Benchmark for Sm2Ru5Ga9 (I4/mmm)

Volume. Calculations give 16 Å³/atom with DFT-r2SCAN. In the lab it is 16.05 Å³/atom (293 K, diffraction).